[r²SCAN+rVV10] wurtzite HgS: cell volume per atom = 25.6 Å3/atom [experiment: HgS (F-43m): volume = 25.05 Å³/atom (diffraction)]
[HSE06+D3] HfTi6S14 (R-3): cell volume per atom = 20.2 Å3/atom